Computed values

Q: What does PET-MAD-S 1.6 (machine-learned potential) give for SrLaSi4 in I-4m2, No. 119?
A: The elastic constant C44 is 44.07 GPa, the Poisson's ratio (Hill average) is 0.235, the longitudinal speed of sound in a polycrystal is 5.151 km/s, the transverse speed of sound in a polycrystal is 3.031 km/s and the elastic Debye temperature is 356.2 K.

Task: estimate the PBEsol result for CuInSe2 in P3m1, No. 156.
Answer: elastic constant C44 13.01 GPa, Poisson's ratio (Hill average) 0.358, longitudinal speed of sound in a polycrystal 3.812 km/s, transverse speed of sound in a polycrystal 1.794 km/s and elastic Debye temperature 208.4 K
Experiment gives CuInSe2 (I-42d) a Poisson's ratio of 0.35 (polycrystal, 295 K, from pulse-echo speeds of sound), a longitudinal speed of sound of 4.143 km/s (polycrystal, 295 K, ultrasonic pulse-echo), a transverse speed of sound of 1.982 km/s (polycrystal, 295 K, ultrasonic pulse-echo) and a Debye temperature of 222 K (calorimetric, low-temperature heat capacity).

Q: What does PET-OMat-S (machine-learned potential) give for Nb2VZn in P4/mmm, No. 123?
A: The elastic constant C44 is 31.37 GPa, the Poisson's ratio (Hill average) is 0.377, the longitudinal speed of sound in a polycrystal is 5.081 km/s, the transverse speed of sound in a polycrystal is 2.257 km/s and the elastic Debye temperature is 299.9 K.

Q: What does LDA give for LaRhTe in F-43m, No. 216?
A: The elastic constant C44 is 25.35 GPa, the Poisson's ratio (Hill average) is 0.345, the longitudinal speed of sound in a polycrystal is 4.258 km/s, the transverse speed of sound in a polycrystal is 2.069 km/s and the elastic Debye temperature is 239.4 K.

Q: What does PET-OMAD-S (machine-learned potential) give for BaAg2P2 in I4/mmm, No. 139?
A: The elastic constant C44 is 42.27 GPa, the Poisson's ratio (Hill average) is 0.283, the longitudinal speed of sound in a polycrystal is 4.196 km/s, the transverse speed of sound in a polycrystal is 2.308 km/s and the elastic Debye temperature is 280.1 K.

Task: estimate the MACE-MPA-0 (machine-learned potential) result for WMoAgAl9 in P312, No. 149.
Answer: elastic constant C44 74.99 GPa, Poisson's ratio (Hill average) 0.284, longitudinal speed of sound in a polycrystal 6.384 km/s, transverse speed of sound in a polycrystal 3.507 km/s and elastic Debye temperature 469.3 K

Q: What does EAM (force field) give for TaW2Ti2 in I4/mmm, No. 139?
A: The elastic constant C44 is 109.5 GPa, the Poisson's ratio (Hill average) is 0.302, the longitudinal speed of sound in a polycrystal is 4.783 km/s, the transverse speed of sound in a polycrystal is 2.547 km/s and the elastic Debye temperature is 329.7 K.

Q: What does PET-OMat-S (machine-learned potential) give for AuPd2Sn in P4/mmm, No. 123?
A: The elastic constant C44 is 46.68 GPa, the Poisson's ratio (Hill average) is 0.398, the longitudinal speed of sound in a polycrystal is 3.698 km/s, the transverse speed of sound in a polycrystal is 1.523 km/s and the elastic Debye temperature is 198.4 K.

Q: What does HSE06 give for MgTiAuZn in F-43m, No. 216?
A: The elastic constant C44 is 73.00 GPa, the Poisson's ratio (Hill average) is 0.314, the longitudinal speed of sound in a polycrystal is 4.500 km/s, the transverse speed of sound in a polycrystal is 2.341 km/s and the elastic Debye temperature is 305.8 K.

Task: estimate the HSE06 result for ScRhCuMg in F-43m, No. 216.
Answer: elastic constant C44 46.80 GPa, Poisson's ratio (Hill average) 0.356, longitudinal speed of sound in a polycrystal 4.971 km/s, transverse speed of sound in a polycrystal 2.350 km/s and elastic Debye temperature 312.1 K

Q: What does PET-OMat-S (machine-learned potential) give for HgZn3SeTe3 in P3m1, No. 156?
A: The elastic constant C44 is 16.18 GPa, the Poisson's ratio (Hill average) is 0.310, the longitudinal speed of sound in a polycrystal is 3.296 km/s, the transverse speed of sound in a polycrystal is 1.730 km/s and the elastic Debye temperature is 185.8 K.

Task: estimate the PET-OMAD-S (machine-learned potential) result for CsRbS in P4_2/mmc, No. 131.
Answer: elastic constant C44 2.28 GPa, Poisson's ratio (Hill average) 0.396, longitudinal speed of sound in a polycrystal 2.586 km/s, transverse speed of sound in a polycrystal 1.072 km/s and elastic Debye temperature 105.2 K

Q: What does MACE-MPA-0+D3(BJ) (machine-learned potential) give for CaAgSeCl in R-3m, No. 166?
A: The elastic constant C44 is 20.04 GPa and the Poisson's ratio (Hill average) is 0.308.

Task: estimate the PET-OMat-S (machine-learned potential) result for Ta4WRe in P4/mmm, No. 123.
Answer: elastic constant C44 81.66 GPa, Poisson's ratio (Hill average) 0.337, longitudinal speed of sound in a polycrystal 4.403 km/s, transverse speed of sound in a polycrystal 2.185 km/s and elastic Debye temperature 282.6 K

Task: estimate the SevenNet-0 (machine-learned potential) result for ScAl2N3 in I-4m2, No. 119.
Answer: elastic constant C44 89.10 GPa, Poisson's ratio (Hill average) 0.334, longitudinal speed of sound in a polycrystal 9.199 km/s, transverse speed of sound in a polycrystal 4.590 km/s and elastic Debye temperature 672.0 K

Task: estimate the MACE-MPA-0 (machine-learned potential) result for HfZr3W4N4 in I4mm, No. 107.
Answer: elastic constant C44 107.4 GPa, Poisson's ratio (Hill average) 0.314, longitudinal speed of sound in a polycrystal 6.099 km/s, transverse speed of sound in a polycrystal 3.175 km/s and elastic Debye temperature 443.9 K

Q: What does LDA give for Sc3Ga in Pm-3m, No. 221?
A: The elastic constant C44 is 50.56 GPa, the Poisson's ratio (Hill average) is 0.256, the longitudinal speed of sound in a polycrystal is 5.512 km/s, the transverse speed of sound in a polycrystal is 3.159 km/s and the elastic Debye temperature is 389.7 K.

Q: What does SevenNet-l3i5 (machine-learned potential) give for MoPtAl2 in P4/mmm?
A: The elastic constant C44 is 73.14 GPa, the Poisson's ratio (Hill average) is 0.377, the longitudinal speed of sound in a polycrystal is 5.155 km/s, the transverse speed of sound in a polycrystal is 2.288 km/s and the elastic Debye temperature is 311.7 K.

Q: What does MACE-MPA-0 (machine-learned potential) give for Y2Ga in I4/mmm, No. 139?
A: The elastic constant C44 is 34.45 GPa, the Poisson's ratio (Hill average) is 0.296, the longitudinal speed of sound in a polycrystal is 4.129 km/s, the transverse speed of sound in a polycrystal is 2.222 km/s and the elastic Debye temperature is 247.1 K.

Task: estimate the PET-OMAD-S (machine-learned potential) result for ScPt2Ga in P4/mmm, No. 123.
Answer: elastic constant C44 38.29 GPa, Poisson's ratio (Hill average) 0.372, longitudinal speed of sound in a polycrystal 4.053 km/s, transverse speed of sound in a polycrystal 1.828 km/s and elastic Debye temperature 243.6 K

Q: What does GFN1-xTB (tight binding) give for B4NP2As in R3m, No. 160?
A: The elastic constant C44 is 123.4 GPa, the Poisson's ratio (Hill average) is 0.240, the Vickers hardness (empirical estimate) is 17.93 GPa, the longitudinal speed of sound in a polycrystal is 9.647 km/s, the transverse speed of sound in a polycrystal is 5.642 km/s and the elastic Debye temperature is 842.6 K.

Q: What does PET-OMat-S (machine-learned potential) give for Mg4Rh3Ni in R-3m, No. 166?
A: The elastic constant C44 is 47.49 GPa, the Poisson's ratio (Hill average) is 0.283, the longitudinal speed of sound in a polycrystal is 5.277 km/s, the transverse speed of sound in a polycrystal is 2.901 km/s and the elastic Debye temperature is 391.2 K.

Q: What does SevenNet-l3i5 (machine-learned potential) give for Mg6AgSn in P4/mmm, No. 123?
A: The elastic constant C44 is 10.48 GPa, the Poisson's ratio (Hill average) is 0.390, the longitudinal speed of sound in a polycrystal is 4.045 km/s, the transverse speed of sound in a polycrystal is 1.718 km/s and the elastic Debye temperature is 207.2 K.

Q: What does PET-OMAD-S (machine-learned potential) give for Ta5W2 in R-3m, No. 166?
A: The elastic constant C44 is 40.91 GPa, the Poisson's ratio (Hill average) is 0.402, the longitudinal speed of sound in a polycrystal is 3.801 km/s, the transverse speed of sound in a polycrystal is 1.541 km/s and the elastic Debye temperature is 202.0 K.

Q: What does HSE06 give for PdCuZnAl in F-43m, No. 216?
A: The elastic constant C44 is 84.46 GPa and the Poisson's ratio (Hill average) is 0.358.

Task: estimate the MACE-MPA-0 (machine-learned potential) result for Pd5Ni in P4/mmm, No. 123.
Answer: elastic constant C44 84.34 GPa, Poisson's ratio (Hill average) 0.339, longitudinal speed of sound in a polycrystal 4.516 km/s, transverse speed of sound in a polycrystal 2.228 km/s and elastic Debye temperature 303.6 K

Q: What does rev-vdW-DF2 give for ZrPtS2Te2 in P3m1?
A: The elastic constant C44 is 8.04 GPa and the Poisson's ratio (Hill average) is 0.280.

Task: estimate the MACE-MPA-0 (machine-learned potential) result for Ti4IrRh in P4/mmm, No. 123.
Answer: elastic constant C44 92.07 GPa, Poisson's ratio (Hill average) 0.330, longitudinal speed of sound in a polycrystal 5.959 km/s, transverse speed of sound in a polycrystal 2.999 km/s and elastic Debye temperature 403.0 K

Task: estimate the MACE-MPA-0 (machine-learned potential) result for MoNiCu2 in P4mm, No. 99.
Answer: elastic constant C44 104.1 GPa, Poisson's ratio (Hill average) 0.347, longitudinal speed of sound in a polycrystal 5.202 km/s, transverse speed of sound in a polycrystal 2.520 km/s and elastic Debye temperature 361.0 K

Q: What does PET-OMat-S (machine-learned potential) give for YAuNiGe2 in I-4m2, No. 119?
A: The elastic constant C44 is 39.39 GPa, the Poisson's ratio (Hill average) is 0.363, the longitudinal speed of sound in a polycrystal is 4.030 km/s, the transverse speed of sound in a polycrystal is 1.870 km/s and the elastic Debye temperature is 238.8 K.

Q: What does PET-OMAD-S (machine-learned potential) give for La2YGe in P4/mmm?
A: The elastic constant C44 is 32.43 GPa, the Poisson's ratio (Hill average) is 0.244, the longitudinal speed of sound in a polycrystal is 3.573 km/s, the transverse speed of sound in a polycrystal is 2.080 km/s and the elastic Debye temperature is 230.9 K.

Q: What does PBEsol give for TiNiZnIn in F-43m, No. 216?
A: The elastic constant C44 is 69.82 GPa, the Drude plasma energy (mean over directions) is 4.141 eV, the resistivity times mean free path, ρλ (mean over directions) is 12.70 10⁻¹⁶ Ω m², the Poisson's ratio (Hill average) is 0.367, the longitudinal speed of sound in a polycrystal is 4.839 km/s and the transverse speed of sound in a polycrystal is 2.221 km/s.